DFT results

When magnesium thioaluminate (space group Fd-3m) is calculated with r²SCANh, the computed band gap is 3.59 eV. Measurements on MgAl2S4 (Pnma) find a band gap of 4.14 eV (single crystal, 300 K, optical energy gap). When zinc telluride is calculated with HSE06+D3, the computed band gap is 2.43 eV. In experiments on ZnTe (F-43m), the band gap is 2.39 eV (2 K). We ran HSE06 hybrid DFT on Cs5Li3Al6TiF30 (space group Cm) and found that its computed band gap is 3.23 eV. We ran HSE06 hybrid DFT on lithium aluminate (space group I-42d) and found that its computed band gap is 7.01 eV.